First-principles data

CaAg (R-3m) was studied in LDA, where its density of states within about 0.4 eV of the Fermi level equals 0.653 states/eV per atom, its shear modulus (Hill average) equals 24.34 GPa, its Young's modulus (Hill average) equals 63.24 GPa, its elastic constant C11 equals 88.84 GPa, its elastic constant C12 equals 36.78 GPa and its elastic constant C13 equals 31.65 GPa.

MoNb₂N₃ (#187) was studied in PBEsol, where its density of states within about 0.4 eV of the Fermi level equals 0.313 states/eV per atom.

A two-dimensional (2D) nanosheet of 3R-niobium disulfide (4 layers) was studied in PBEsol, where its work function equals 6.2 eV.

Within PBEsol, a neutral B-on-Zn antisite defect in Zn₂Mg₆BN (#123) (40-atom cell) is found to have a density of states within about 0.4 eV of the Fermi level of 0.323 states/eV per atom.

The (110) surface of zinc-blende GaAs (F-43m) (14.2 Å film) was studied in PBE, where its mean distance to the nearest neighbour equals 2.484 Å, its distance between the film's outermost nuclei equals 12.72 Å and its shortest distance between two atoms equals 2.464 Å.

A (112̄0) slab of CrAuO₂ (#166) (4.6 Å film) was studied in PBE, where its electron affinity equals 4.3 eV.

A (0001) slab of beta-tin nitride (6.9 Å film) was studied in PBEsol, where its electron affinity equals 5.1 eV.

ordered SrHf₀.₇₅Zr₀.₂₅O₃ (#83) was studied in r²SCAN, where its calculated band gap equals 4.6 eV.

A (110) slab of CuAu-type BiNa (9.6 Å film) was studied in PET-MAD-S 1.6 (machine-learned potential), where its surface energy equals 0.2 J/m².

Within SevenNet-0 (machine-learned potential), Mo₂W₃Ta (#38) is found to have a transverse speed of sound in a polycrystal of 1.455 km/s and an elastic Debye temperature of 194.0 K.

NbCs₂SbO₆ (#225) was studied in MACE-MPA-0 (machine-learned potential) (remark: doubtful: the cell and its end members may not have kept one structure), where its energy of mixing from CsSbO3 and CsNbO3 in the Pm-3m structure equals -18.65 meV/atom.

As measured, Sb2Se3 (orthorhombic, Pbnm setting, Pnma) has an ionisation energy of 5.13 eV ((100) face, XPS valence band edge and secondary electron cut-off). Within PBE+D4, a two-dimensional (2D) nanosheet of antimony selenide (#62) (2 layers) is found to have an ionization potential of 5.0 eV.